{"formula": "hexagonal CsCdBr3", "xc": "HSEsol", "atomic volume [Å3/atom]": 34.2, "experimental value": "CsCdBr3 (P63mc): volume 34.87 Å³/atom (293 K, diffraction)"}
{"formula": "TiCrMn", "sg": "P4122, tetragonal", "xc": "DFT-PBE", "atomic volume [Å3/atom]": 13.0}
{"formula": "EuYbBe2Si2", "sg": "P-3m1, trigonal", "xc": "DFT (r2SCAN)", "atomic volume [Å3/atom]": 18.6}
{"formula": "Mg2PtSi", "sg": "P63/mmc, hexagonal", "xc": "DFT-PBE", "atomic volume [Å3/atom]": 17.2, "experimental value": "volume 16.73 Å³/atom (diffraction)"}
{"formula": "LiNiMoCl6", "sg": "P2221, orthorhombic", "xc": "r²SCAN+U+rVV10", "atomic volume [Å3/atom]": 21.8}
{"formula": "Rb2ZnS2", "sg": "Ibam, orthorhombic", "xc": "DFT (r2SCAN)", "atomic volume [Å3/atom]": 28.9}
{"formula": "NaMnCl4", "sg": "P21/c, monoclinic", "xc": "r²SCAN+U+rVV10", "atomic volume [Å3/atom]": 23.1}
{"formula": "Ni6B", "sg": "Ccce, orthorhombic", "xc": "DFT (r2SCAN)", "atomic volume [Å3/atom]": 9.8}
{"formula": "Tl2PtI6", "sg": "P21/c, monoclinic", "xc": "r²SCAN+rVV10", "atomic volume [Å3/atom]": 36.0}
{"formula": "BaLa2PdO5", "sg": "P4/mbm, tetragonal", "xc": "DFT-PBE", "atomic volume [Å3/atom]": 15.9}
{"formula": "LiB2C2", "sg": "Pbcn, orthorhombic", "xc": "DFT (r2SCAN)", "atomic volume [Å3/atom]": 9.1}
{"formula": "ZnPd(CN)2", "sg": "Cmcm, orthorhombic", "xc": "DFT-PBEsol", "atomic volume [Å3/atom]": 15.8}
{"formula": "ScNbMn2Ge2", "sg": "Pmn21, orthorhombic", "xc": "DFT-PBE", "atomic volume [Å3/atom]": 15.8}
{"formula": "BaBe(BF4)F3", "sg": "P21, monoclinic", "xc": "DFT (r2SCAN)", "atomic volume [Å3/atom]": 13.0}
{"formula": "MgSnBr4", "sg": "C2/m, monoclinic", "xc": "r²SCAN+rVV10", "atomic volume [Å3/atom]": 30.4}
{"formula": "K2ZnGeO4", "sg": "I-4", "xc": "r²SCANh", "atomic volume [Å3/atom]": 15.1}